Computed values

GFN1-xTB (tight binding) run on rutile TiO2 in P42/mnm, +0.75% biaxial strain in the (001) plane finished: volume per atom = 9.4 Å^3/atom; vs experiment: unstrained TiO2 (P42/mnm): volume 10.39 Å³/atom (300 K, diffraction)
r2SCAN+D3(BJ) run on Al3B5N8 in P3m1, no. 156 finished: volume per atom = 10.1 Å^3/atom
MACE-MPA-0+D3(BJ) (machine-learned potential) run on MgLaScO4 in I4mm, at 2 GPa finished: volume per atom = 12.1 Å^3/atom
MACE-MPA-0 (machine-learned potential) run on W3Hf4MoSi8 in Pm (remark: doubtful: it relaxed to a cell whose proportions differ from the given one's by over 8%) finished: volume per atom = 15.6 Å^3/atom
LDA run on CdVO3 in Cmmm, no. 65 finished: volume per atom = 15.7 Å^3/atom; vs experiment: CdVO3 (Pnma): volume 13.39 Å³/atom (diffraction)
PBEsol run on cubic Y2O3 in Ia-3, -2% biaxial strain in the (001) plane finished: volume per atom = 14.4 Å^3/atom; vs experiment: unstrained Y2O3 (Ia-3): volume 15.07 Å³/atom (298 K, diffraction)
SevenNet-l3i5 (machine-learned potential) run on Mo2Co in Fm-3m, no. 225 (remark: not the ground state) finished: volume per atom = 15.8 Å^3/atom
PBE run on Fe3Sn in Fm-3m, spins alternating (110) planes finished: volume per atom = 13.6 Å^3/atom; vs experiment: Fe3Sn (P63/mmc): volume 13.98 Å³/atom (diffraction)
RPBE run on VSe (vanadium(II) selenide) in Cmcm, no. 63 finished: volume per atom = 19.2 Å^3/atom; vs experiment: VSe (P63/mmc): volume 16.59 Å³/atom (diffraction)
SCAN run on NaCl-type tin antimonide finished: volume per atom = 28.5 Å^3/atom; vs experiment: volume 28.79 Å³/atom (diffraction)
MACE-MPA-0+D3(BJ) (machine-learned potential) run on YLuAl2O6 in P-3m1, +0.8% biaxial strain in the (0001) plane finished: volume per atom = 11.6 Å^3/atom
PET-OMat-S (machine-learned potential) run on TaCoAl10 in R-3, no. 148 finished: volume per atom = 15.5 Å^3/atom
PBEsol run on NbO2 (niobium(IV) oxide) in Fm-3m, no. 225 finished: volume per atom = 10.1 Å^3/atom; vs experiment: NbO2 (I41/a): volume 11.72 Å³/atom (diffraction)
PBEsol run on Sr3TeO6 (tristrontium tellurate) in R-3, no. 148 finished: volume per atom = 14.9 Å^3/atom; vs experiment: Sr3TeO6 (P-1): volume 14.36 Å³/atom (296 K, diffraction)
PBEsol+U run on B3 zinc monoxide finished: volume per atom = 10.7 Å^3/atom; vs experiment: ZnO (P63mc): volume 11.80 Å³/atom (diffraction)
LDA run on Cu4InGa3O8 in C2/m, no. 12, (001) biaxial strain, ε = -0.8% finished: volume per atom = 11.1 Å^3/atom
PET-OMat-S (machine-learned potential) run on Al3As3N8 in Pm, no. 6 finished: volume per atom = 12.1 Å^3/atom
PBE run on rocksalt zirconium(III) nitride in Fm-3m, no. 225 finished: volume per atom = 12.0 Å^3/atom; vs experiment: volume 11.99 Å³/atom (diffraction)
PBE run on BaZrNi8Sn2 in Cmmm, no. 65 finished: volume per atom = 15.9 Å^3/atom
PBEsol run on double perovskite Ba2CaTeO6, at 3 GPa finished: volume per atom = 14.3 Å^3/atom
SevenNet-0 (machine-learned potential) run on PbCdF4 in R-3m, no. 166 finished: volume per atom = 15.7 Å^3/atom
CHGNet 0.3.0 (machine-learned potential) run on SnCuPF in P4/mmm, no. 123 finished: volume per atom = 18.2 Å^3/atom
PBEsol run on Ga5P2As3 in R3m finished: volume per atom = 21.6 Å^3/atom
PET-OMAD-S (machine-learned potential) run on TlCl in F-43m finished: volume per atom = 42.9 Å^3/atom; vs experiment: TlCl (Pm-3m): volume 29.68 Å³/atom (diffraction)
MACE-MPA-0 (machine-learned potential) run on L11 NiCu, at 4.5 GPa finished: volume per atom = 11.1 Å^3/atom
PBEsol run on Cr4MnFeB4 in P4/m, no. 83 finished: volume per atom = 8.5 Å^3/atom
r2SCAN run on ZrTi3O8 in P2, no. 3, uniaxial strain ε = +0.8% along [001] finished: volume per atom = 10.8 Å^3/atom
MACE-MPA-0 (machine-learned potential) run on Ag10Cu2Sn3Sb in Pm, no. 6, uniaxial strain ε = +1.6% along [010] finished: volume per atom = 18.8 Å^3/atom
SevenNet-l3i5 (machine-learned potential) run on Pt8GeSi7 in Pm, -2% uniaxial strain along [001] finished: volume per atom = 15.6 Å^3/atom
PBEsol run on BaPbSn2O6 in Amm2, -1% biaxial strain in the (001) plane finished: volume per atom = 13.7 Å^3/atom
MACE-MPA-0 (machine-learned potential) run on pyrite FeS2 in Pa-3 finished: volume per atom = 13.3 Å^3/atom; vs experiment: volume 13.24 Å³/atom (diffraction)
PET-OMat-S (machine-learned potential) run on HfCrN2 in P4/mmm, no. 123 finished: volume per atom = 10.6 Å^3/atom